Computed values

## KN3 in R-3m
BLYP+D3(BJ) results
elastic modulus C44: -4.87 GPa

## tetragonal ordered In0.5Al0.5P in P-4m2, no. 115, +1.5% equibiaxial strain in (110)
r²SCAN results
mean atomic volume: 23 Å³/atom

## tetragonal Y4Sn2N in I4/mmm, no. 139
r2SCAN-L results
average DOS within approximately ±0.2 eV of the Fermi level: 0.849 states/eV per atom

## C54 TiSi2 in Fddd, -2.4% uniaxial strain along [100]
rSCAN results
average DOS within approximately ±0.2 eV of the Fermi level: 0.350 states/eV per atom

## orthorhombic TaNb2W2Mo in Cmmm, no. 65
SG4 results
mean atomic volume: 16 Å³/atom

## orthorhombic AuPt3 in Pmmm, no. 47
PBEsol+SOC results
average DOS within approximately ±0.2 eV of the Fermi level: 1.193 states/eV per atom
average vF: 3.054 10⁵ m/s

## trigonal TiVInC in P-3m1, no. 164
PBEsol results
average DOS within approximately ±0.2 eV of the Fermi level: 0.536 states/eV per atom
G_Hill: 105.4 GPa
Young's modulus E in the Hill approximation: 254.6 GPa
elastic modulus C11: 284.0 GPa
elastic modulus C12: 47.79 GPa
elastic modulus C13: 93.84 GPa

## cubic AuLi in P2_13, no. 198
LDA results
computed electronic band gap: 0.0 eV

## orthorhombic SiTe2 in Ibam, no. 72
r2SCANh results
computed electronic band gap: 0.9 eV

## ScInS2 in R3m, -1.2% biaxial strain in the (0001) plane
PBEsol results
strain energy: 2.270 meV/atom
mean in-plane normal stress in the tension-positive convention: -1.358 GPa

## monoclinic LaNi in P2_1/m, no. 11
HSEsol results
computed electronic band gap: 0.0 eV
experiment: LaNi (Cmcm): band gap 0 eV (a metal, no gap)

## Si2CGe in Pmn21, -1.2% uniaxial strain along [010]
HSE06 results
computed electronic band gap: 0.0 eV

## TaNbMn in Ima2
MS0 results
computed electronic band gap: 0.0 eV

## rhombohedral CdAl2S4 in R-3m, no. 166, at the lattice parameters of MgAl2S4
rVV10 results
remark: without LO-TO splitting
highest Γ-point phonon frequency: 573 cm⁻¹
experiment: CdAl2S4 (I-4): highest zone-centre phonon 447 cm⁻¹ (at room temperature, by Raman scattering, on a single crystal)

## tetragonal CuPt4Al5 in P4/m, no. 83
TM results
mean atomic volume: 14 Å³/atom

## orthorhombic TiTeS2 in Pmn2_1, no. 31
HSE06+D3(BJ) results
enthalpy of mixing ΔH_mix from the P21/m end members TiS3 and TiTe3: -7.145 meV/atom

## rhombohedral ordered PbGe0.5Sn0.5 in R-3m, no. 166
r²SCAN results
remark: without LO-TO splitting
highest Γ-point phonon frequency: 228 cm⁻¹

## rhombohedral CsBr3 in R-3m, no. 166
HISS results
computed direct gap Eg,dir: 4.049 eV

## monoclinic ordered Sr0.5Ca0.5GeSe2 in P2/m, no. 10, +2.4% equibiaxial strain in (001)
r2SCAN+rVV10 results
computed direct gap Eg,dir: 1.488 eV

## Be4MgSe4Te in Imm2
HSE06 results
lowest ω_opt(Γ) (< 0 if imaginary): 54.39 cm⁻¹

## orthorhombic Mg2RuGa in Imm2, no. 44
r²SCAN results
average DOS within approximately ±0.2 eV of the Fermi level: 0.221 states/eV per atom
average vF: 5.851 10⁵ m/s
unscreened plasma energy averaged over polarisation directions: 3.577 eV
direction-averaged ρλ: 23.46 10⁻¹⁶ Ω m²

## Cs3Rb2CuSb2 in R-3m, +3% shear strain between [0001] and [11-20]
PBEsol results
static dielectric constant κ: 15

## PbCd4Se5 in Imm2
r²SCAN results
relative permittivity εr (electronic contribution, averaged over directions): 6.592
directionally averaged long-wavelength refractive index: 2.567

## KTaF6 in R-3, on the lattice of TlTaF6
r²SCAN results
static dielectric constant κ: 4